First-principles data

When Ga$_{3}$InSb$_{5}$Tl in #160 is calculated with PET-OMat-S (machine-learned potential), the C$_{44}$ is 18.32 GPa, the Hill-averaged Poisson ratio is 0.277, the polycrystalline longitudinal elastic wave velocity v$_{l}$ is 3.393 km s⁻¹, the speed of sound (shear waves, polycrystal) is 1.885 km s⁻¹ and the Debye temperature (elastic) is 194.7 K.

We ran CAM-B3LYP on cadmium monoxide in #87 and found that its calculated minimum direct energy gap is 4.438 eV. As measured, CdO (rocksalt, Fm-3m) has a smallest direct gap of 2.3 eV (optical band gap).

We ran DFT (r2SCAN) on CuIn in #194 (remark: without LO-TO splitting) and found that its ω$_{max}$(Γ) is 237 1/cm.

When As$_{4}$CdGa$_{2}$Pb in #121 is calculated with hybrid DFT (HSE06), the mean atomic volume is 26.1 Å³/atom.

We ran DFT (r2SCAN) on Ta2NbRu in P4/mmm and found that its average DOS within approximately ±0.4 eV of the Fermi level is 0.524 states/eV per atom.

We ran MACE-MPA-0 (machine-learned potential) on Cd2PtO4 in Pbam and found that its bulk modulus K is 113 GPa.

We ran SevenNet-0 (machine-learned potential) on AlCo$_{2}$Fe in #225 (-1.5% uniaxial strain along [111]) and found that its softest optical mode frequency at q = 0 (negative if unstable) is 177.4 1/cm.

We ran DFT (r2SCAN) on ZrAl2Ge in I4/mmm and found that its mean atomic volume is 17.3 Å³/atom.

When Ge$_{6}$ScZr$_{2}$ in #191 is calculated with DFT (r2SCAN), the average DOS within approximately ±0.2 eV of the Fermi level is 0.525 states/eV per atom.

When GeMgSe$_{3}$ in #148 is calculated with DFT (PBEsol), the mean atomic volume is 22.2 Å³/atom.

When B20 cobalt monosilicide (-2.4% uniaxial strain along [110]) is calculated with DFT-LDA, the strain-induced change in total energy is 6.706 meV atom⁻¹ and the applied uniaxial stress (σ > 0 for tension) is -8.719 GPa.

When AlAsGa$_{3}$N$_{2}$Sb in #25 is calculated with DFT (r2SCAN) (remark: doubtful: the cell and its end members may not have kept one structure), the enthalpy of mixing ΔH$_{mix}$ from the Pmm2 end members Al$_{4}$N$_{2}$AsSb and Ga$_{4}$N$_{2}$AsSb is 28.73 meV atom⁻¹.

When C$_{2}$KPtRb in #156 is calculated with TM, the mean atomic volume is 24.6 Å³/atom.

When IrSi$_{2}$Y$_{2}$ in #127 is calculated with hybrid DFT (HSE06), the mean atomic volume is 18.7 Å³/atom.

When Hg$_{3}$PbSe$_{3}$Te in #8 is calculated with DFT-LDA, the calculated minimum direct energy gap is 0.850 eV.

When ordered Na$_{0.5}$K$_{1.5}$S in #115 is calculated with MACE-MPA-0 (machine-learned potential) (remark: without LO-TO splitting), the ω$_{max}$(Γ) is 189 1/cm.

We ran DFT (PBEsol) on Au$_{4}$HfSc in #123 and found that its (ρλ)_ab is 17.54 10⁻¹⁶ Ω m², its product of resistivity and electron mean free path along the c direction is 148.4 10⁻¹⁶ Ω m² and its Hill-averaged Poisson ratio is 0.323.

When ZrSn2S2Se4 in P3m1 (-1.2% uniaxial strain along [0001]) is calculated with HSE06+D3(BJ), the calculated minimum direct energy gap is 1.535 eV, the strain-induced change in total energy is 0.466 meV atom⁻¹ and the applied uniaxial stress (σ > 0 for tension) is -0.550 GPa.

We ran hybrid DFT (HSE06) on ordered RbBr$_{0.75}$I$_{0.25}$ in #65 and found that its calculated minimum direct energy gap is 4.907 eV.

We ran PET-OMAD-S+D3(BJ) (machine-learned potential) on wurtzite zinc monoxide and found that its softest optical mode frequency at q = 0 (negative if unstable) is 82.71 1/cm, its average lattice thermal conductivity at 300 K is 41.76 W m-1 K-1, its basal-plane (⊥ c) lattice thermal conductivity at T = 300 K is 37.67 W m-1 K-1, its κ$_{L}$ along the c axis at 300 K is 49.94 W m-1 K-1 and its average κ$_{L}$ at 300 K (isotopically pure) is 46.37 W m-1 K-1. Measurements on it find a thermal conductivity of 54 W/(m K) (300 K, handbook value), a thermal conductivity of 60 W/(m K) (wurtzite, in the basal plane) and a thermal conductivity of 54 W/(m K) (single crystal, along c, 300 K).

When Cl$_{3}$Li$_{7}$O$_{2}$ in #139 (at 6 GPa) is calculated with hybrid DFT (HSE06), the calculated E$_{gap}$ is 6.91 eV.

We ran DD-PBE0 on BrCs$_{2}$F$_{2}$I in #107 and found that its calculated E$_{gap}$ is 5.04 eV.

We ran SG4 on PdV$_{2}$ in #12 and found that its calculated E$_{gap}$ is 0.00 eV.

When orthorhombic dicadmium stannate (+1.5% uniaxial strain along [001]) is calculated with evGW@r²SCAN, the calculated E$_{gap}$ is 1.93 eV.